First-principles data

| compound | symmetry | system | theory | remark | result | measured |
|---|---|---|---|---|---|---|
| Ag3 La4 Zn1 | #123 | at p = 4 GPa | DFT (PBEsol) | without LO-TO splitting | top optical phonon 134 cm-1 | - |
| SrSb2SnO6 | R3 | - | MACE-MPA-0 (machine-learned potential) | - | elastic constant C44 6.42 GPa; highest zone-centre vibration of the computed cell 630.9 cm⁻¹; Poisson's ratio (Hill average) 0.340; longitudinal speed of sound in a polycrystal 3.202 km/s; transverse speed of sound in a polycrystal 1.578 km/s; elastic Debye temperature 200.8 K | - |
| C1 N1 Na1 O1 | #148 | - | HLE17 | - | theoretical smallest direct gap 6.003 eV | - |
| La2PtNiZn4 | Amm2 | on the lattice of La2PtAuZn4 | HSE06 hybrid DFT | - | density of states within about 0.2 eV of the Fermi level 0.464 states/eV per atom | - |
| S3 Se1 Sn2 Zn2 | #160 | - | r2SCAN meta-GGA | doubtful: it relaxed to a cell whose proportions differ from the given one's by over 8% | bulk modulus 21 GPa | - |
| Au2InSn | R3m | - | PET-OMAD-S (machine-learned potential) | - | lowest optical phonon at the zone centre (negative if imaginary) 62.91 cm⁻¹ | - |
| Cl5 Cs2 Zn1 | #123 | - | r2SCAN meta-GGA | - | energy of formation -1.60 eV/atom | - |
| As4 Nb1 O4 Ta3 | #1 | - | r2SCAN+rVV10 | - | theoretical band gap 0.00 eV | - |
| Pb1 S1 Se1 Sn1 | #160 | +0.8% [1$\bar{1}$00] uniaxial strain | HSE06 hybrid DFT | - | theoretical band gap 0.39 eV | - |
| C4 Si1 Ti1 W2 | #156 | biaxial ε$_{∥}$ = -1%, (0001) plane | PET-MAD-S 1.6 (machine-learned potential) | - | volume 12.0 Å³/atom | - |
| delafossite PdCoO$_{2}$ | #166 | +1.5% [0001] uniaxial strain | r2SCAN meta-GGA | without LO-TO splitting | top optical phonon 691 cm-1 | unstrained PdCoO2 (delafossite, R-3m): highest zone-centre phonon = 730 cm⁻¹ (single crystal) |
| Bi1 O1 Rb1 Te1 | #160 | - | MACE-MPA-0 (machine-learned potential) | - | elastic constant C11 -133.0 GPa; elastic constant C12 245.3 GPa; elastic constant C13 20.62 GPa; elastic constant C33 66.87 GPa; elastic constant C44 16.78 GPa | - |